La3Tl (space group Pm-3m) (+2.4% biaxial strain in the (001) plane) was studied in LDA, where its computed energy band gap equals 0.00 eV. Measurements on unstrained La3Tl (L1_2, AuCu3 type, Pm-3m) find a band gap of 0 eV (a metal, no gap).
cubic LuH2 (-2% biaxial strain in the (001) plane) was studied in PET-OMat-S (machine-learned potential), where its elastic strain energy equals 3.688 meV/atom and its ⟨σ_∥⟩ (tension positive) equals -2.938 GPa.
Ti4C3N (space group R-3m) (-3% biaxial strain in the (0001) plane, other dimensions held) was studied in PBE, where its computed energy band gap equals 0.00 eV.
KCa4AsO3 (space group P-6m2) was studied in PBEsol (remark: doubtful: it includes the strain energy of another functional's geometry), where its E_f equals -1.96 eV/atom.
Within GFN1-xTB (tight binding), WMo3Se8 (space group P-6m2) (-0.5% uniaxial strain along [1-100]) is found to have a volume of 19.7 Å3/atom.
H2TaNbO6 (space group C2/c) was studied in MACE-MPA-0 (machine-learned potential), where its G_Hill equals 19.33 GPa, its Young's modulus E in the Hill approximation equals 52.29 GPa, its Poisson's ratio ν_H in the Hill approximation equals 0.353, its longitudinal acoustic velocity (polycrystalline average) equals 4.263 km s⁻¹, its polycrystalline shear wave velocity equals 2.033 km s⁻¹ and its elastic-constant Debye temperature T_D equals 288.0 K.
ScAlO3 (space group R-3c) (at 15 GPa) was studied in PBEsol, where its volume equals 8.8 Å3/atom. Experiment gives ScAlO3 (Pnma) at ambient pressure a volume of 9.30 Å³/atom (293 K, diffraction).
Within LDA, BaSrZr2O6 (space group Fm-3m) (-1.6% biaxial strain in the (001) plane) is found to have a volume of 13.7 Å3/atom.
Pd3Li (space group Pm-3m) (on the lattice of Pd3Sn) was studied in PET-OMAD-S (machine-learned potential), where its longitudinal acoustic velocity (polycrystalline average) equals 3.546 km s⁻¹, its polycrystalline shear wave velocity equals 1.941 km s⁻¹ and its elastic-constant Debye temperature T_D equals 257.5 K.
CrPtSe4 (space group P2/m) was studied in rev-vdW-DF2, where its volume equals 20.4 Å3/atom.
NiFe (space group R-3m) (-1.6% biaxial strain in the (0001) plane) was studied in MACE-MPA-0 (machine-learned potential), where its volume equals 11.2 Å3/atom. Experimentally, unstrained NiFe (P4/mmm) has a volume of 11.49 Å³/atom (diffraction).
Within optB88-vdW, ZrNbN2 (space group I4_1/amd) (+3% biaxial strain in the (001) plane) (remark: doubtful: it includes the strain energy of another functional's geometry) is found to have an elastic strain energy of -2.414 meV/atom.
Within LDA, TiWCN (space group Pmm2) is found to have an electronic density of states near the Fermi level (within about 0.2 eV) of 0.651 states/eV per atom and a ⟨v_F⟩ of 2.498 10⁵ m/s.
MnAl2O4 spinel (space group Fd-3m) (on the lattice of MnFe2O4) was studied in PBEsol, where its computed energy band gap equals 1.68 eV.
TiMoS3 (space group P2_1/m) was studied in LDA, where its electronic density of states near the Fermi level (within about 0.2 eV) equals 0.345 states/eV per atom.
Pt4GeV (space group P-6m2) (-1.2% biaxial strain in the (0001) plane) was studied in r2SCAN, where its ε_⊥ (normal to the (0001) plane) equals 1.225 %.
Within MACE-MPA-0 (machine-learned potential), ScGa2AlO6 (space group R3) (+0.5% uniaxial strain along [11-20]) is found to have an elastic strain energy of 0.194 meV/atom and a σ (uniaxial, tension positive) of 1.231 GPa.
Within GW (G0W0@PBE), SeS2 (space group C2) (at 4 GPa) is found to have a computed direct gap E_g,dir of 1.476 eV.
Within GFN1-xTB (tight binding), SnBi4Te7 (space group P-3m1) (+1.5% biaxial strain in the (0001) plane, other dimensions held) is found to have an elastic strain energy of 5.394 meV/atom and a ⟨σ_∥⟩ (tension positive) of 1.821 GPa.
Within r²SCAN+SOC, SrTaNO2 (space group C2/m) is found to have an elastic-constant Debye temperature T_D of 523.2 K.
Within PBEsol, SrO2 (space group Cmmm) (at 4 GPa) is found to have a volume of 13.5 Å3/atom. Experiment gives SrO2 (I4/mmm) at ambient pressure a volume of 13.76 Å³/atom (diffraction).
Within PBE+D3, In2GaAlO6 (space group P-6m2) is found to have an orientationally averaged effective hole mass (harmonic average) of 1.802 m_e.
B3NAsSb (space group P3m1) was studied in PBEsol, where its E_f equals 0.46 eV/atom.
SiO2 (space group I4_1/amd) was studied in rigid-ion Morse (force field) (remark: doubtful: it relaxed to a cell whose proportions differ from the given one's by over 8%), where its total energy with respect to the P3221 structure equals 271.7 meV/atom.